compound  symmetry  method  cell length a [Å]  length of lattice vector c [Å]  experiment
Ruddlesden–Popper Sr3Ti2O7  I4/mmm  vdW-DF2  3.982  20.807  a = 3.902, c = 20.371 Å (powder, X-ray diffraction)
AlB2-type niobium diboride  P6/mmm  r²SCAN  3.103  3.322  a = 3.089, c = 3.303 Å (ε, hexagonal)